Calculated properties

hybrid DFT (HSE06) gives CrHf$_2$N [P6$_3$/mmc, hexagonal] (remark: not the ground state) a theoretical band gap of 0.00 eV. hybrid DFT (HSE06) predicts that YSeO [Cmce] has a theoretical band gap of 0.94 eV. TASK predicts that SnPb$_3$S$_4$ [R-3m, rhombohedral] (in the unit cell of Pb$_3$SnSe$_4$) has a theoretical band gap of 1.49 eV. HSE12s predicts that ordered In$_{0.5}$Ga$_{0.25}$Al$_{0.25}$N [P-42m, #111] (-3% (001) biaxial strain) has a theoretical band gap of 2.08 eV. hybrid DFT (HSE06) gives W$_3$Ti$_2$ [R-3m, rhombohedral] (ε$_{biax}$ = +1% in the (0001) plane) a theoretical band gap of 0.00 eV. HSE12s gives Ag$_3$ScCa$_2$ [P4/mmm, tetragonal] a theoretical band gap of 0.00 eV. hybrid DFT (HSE06) predicts that Zn$_2$MgO$_3$ [P3m1, trigonal] (ε$_{biax}$ = +3% in the (0001) plane) has a theoretical band gap of 2.75 eV. Experiment gives Zn2MgO3 (alloy, P63mc) a band gap of 3.99 eV (film, optical transmission). hybrid DFT (HSE06) gives Cs2AsCl5 [I4mm] (on the lattice of Fr2AsCl5) a theoretical band gap of 4.20 eV. HISS+SOC gives Zr$_2$HfTi [P4/mmm, tetragonal] (in the unit cell of ScHfZr$_2$) a theoretical band gap of 0.00 eV. PBE0 gives AlN [Fm-3m, cubic] (ε_[111] = +1.6%, uniaxial) a theoretical band gap of 6.47 eV. In experiments on unstrained AlN (wurtzite, P63mc), the band gap is 6.0 eV (300 K). hybrid DFT (HSE06) gives Cu$_2$O [Cmcm, orthorhombic] a theoretical band gap of 1.90 eV. When Cu2O (Pn-3m) is measured, the band gap is 2.1 eV (298 K). Hartree-Fock predicts that RhNaTe$_2$ [R3m, rhombohedral] has a theoretical band gap of 5.67 eV. DFT (r2SCAN) gives GaIn3As2PSb [Cm] (remark: doubtful: the gap is so narrow that the bands may be crossed or inverted) a theoretical band gap of 0.10 eV. DFT-PBEsol predicts that V$_3$N [P6$_3$22, hexagonal] (in the unit cell of W$_3$N) has a theoretical band gap of 0.00 eV. Measurements on unstrained V3N (phase not stated) find a band gap of 0 eV (metallic, no gap). hybrid DFT (HSE06) gives Zn$_4$MgSe$_3$Te$_2$ [Cm, monoclinic] a theoretical band gap of 2.21 eV. DFT-PBEsol predicts that Si5CGe4 [I-4m2] (at 6 GPa) has a theoretical band gap of 0.00 eV. hybrid DFT (HSE06) predicts that ZnNiPtZr [Imm2, orthorhombic] has a theoretical band gap of 0.00 eV. BLYP predicts that Ni2CuIn [P4/mmm] (on the lattice of Pd2CuIn) has a theoretical band gap of 0.00 eV. N12 gives B2NP [P3m1] (+1% biaxial strain in the (10-10) plane) a theoretical band gap of 0.29 eV. DFT-PBEsol predicts that InLaN [P4/nmm, tetragonal] has a theoretical band gap of 0.00 eV. OFR2 predicts that AlCo$_3$W$_2$ [Cmmm, orthorhombic] has a theoretical band gap of 0.00 eV. vdW-DF2 gives Cu$_2$PtRhTe$_8$ [C2/m, monoclinic] a theoretical band gap of 0.00 eV. RS-DDH gives AlGaCu$_2$S$_4$ [I-4, tetragonal] a theoretical band gap of 2.62 eV. hybrid DFT (HSE06) gives Sn$_3$Mg$_5$Se$_8$ [R-3m, rhombohedral] a theoretical band gap of 0.83 eV.